* monoclinic NbBr5 in C2/m, monoclinic: r²SCAN+D4 ΔHf -1.02 eV per atom; vs expt.: NbBr5 (monoclinic): formation enthalpy -556 kJ/mol (298 K)
* rhombohedral RbTaB6O12 in R-3c, rhombohedral: r²SCAN+rVV10 ΔHf -2.70 eV per atom
* SrMgH2F2 in Cmc21: r²SCAN+rVV10 ΔHf -2.27 eV per atom
* rhombohedral Ti4MoC4N in R-3m, rhombohedral: DFT-r2SCAN ΔHf -1.00 eV per atom
* tetragonal PbThTe in P4/nmm, tetragonal: r²SCAN+rVV10 ΔHf -1.04 eV per atom
* tetragonal BaPd2Pb2 in P4/nmm, tetragonal: DFT-PBEsol ΔHf -0.51 eV per atom
* Ac2IrTl4In4 in I4/mmm: DFT-r2SCAN ΔHf -0.38 eV per atom
* Rb2ThBr6 in P21/c: r²SCAN+rVV10 ΔHf -2.02 eV per atom
* trigonal CrSiSe3 in P312, trigonal: r²SCAN+rVV10 ΔHf -0.49 eV per atom
* cubic InPo in Fm-3m, cubic: DFT-r2SCAN ΔHf -0.25 eV per atom
* RbInBr2F2 in P4/mmm: DFT-r2SCAN ΔHf -2.15 eV per atom
* tetragonal LaCoIn5 in P4/mmm, tetragonal: DFT-PBE ΔHf -0.28 eV per atom
* rhombohedral LiSrN in R3m, rhombohedral: r²SCAN+rVV10 ΔHf -0.55 eV per atom
* NbNiTl in F-43m: DFT-r2SCAN ΔHf 0.09 eV per atom
* monoclinic BiTeO3F in P21, monoclinic: r²SCAN+D4 ΔHf -1.53 eV per atom
* trigonal BaSi2B2O8 in P-3, trigonal: DFT-r2SCAN ΔHf -2.99 eV per atom
* hexagonal CuBe3 in P63/mmc, hexagonal: DFT-r2SCAN ΔHf -0.07 eV per atom
* InTe in Fm-3m: DFT-PBE ΔHf -0.29 eV per atom; vs expt.: InTe (I4/mcm): formation enthalpy -71.2 kJ/mol, or -0.369 eV/atom (298.15 K, direct synthesis in a calorimetric bomb)
* NaInO in Cmcm: DFT-r2SCAN ΔHf -1.28 eV per atom
* rhombohedral Ca2PdSiI in R3m, rhombohedral: DFT-r2SCAN ΔHf -1.15 eV per atom
* tetragonal TcIr3PtBe3 in P4mm, tetragonal: DFT-PBEsol ΔHf -0.56 eV per atom
* triclinic NbWO5(OH) in P1, triclinic: r²SCAN+rVV10 ΔHf -2.33 eV per atom
* defect chalcopyrite CdGa2S4 in I-4: DFT-r2SCAN ΔHf -0.85 eV per atom
* monoclinic Tc5ZnGa3Si6 in Cm, monoclinic: DFT-r2SCAN ΔHf -0.48 eV per atom
* tetragonal ordered SrBiI0.5Br0.5 in P4/nmm, tetragonal: rev-vdW-DF2 ΔHf -1.32 eV per atom
* rhombohedral Cs11Hg4Te4F11 in R3m, rhombohedral: rev-vdW-DF2 ΔHf -2.03 eV per atom
* triclinic In3Sn4P3S4 in P1, triclinic: DFT-r2SCAN ΔHf -0.39 eV per atom
* NbO2 in P21/c: r²SCAN+rVV10 ΔHf -2.84 eV per atom; vs expt.: NbO2 (I41/a): formation enthalpy -812 kJ/mol (298 K)
* Mo3O6(BO3)2 in Cm: DFT-r2SCAN ΔHf -2.15 eV per atom
* orthorhombic SbSeCl in Pnma, orthorhombic: optB86b-vdW ΔHf -0.63 eV per atom
* monoclinic Tc2FeP4 in C2/m, monoclinic: DFT-PBEsol ΔHf -0.64 eV per atom
* Ca2RuBr6 in P-31m: DFT-r2SCAN ΔHf -1.49 eV per atom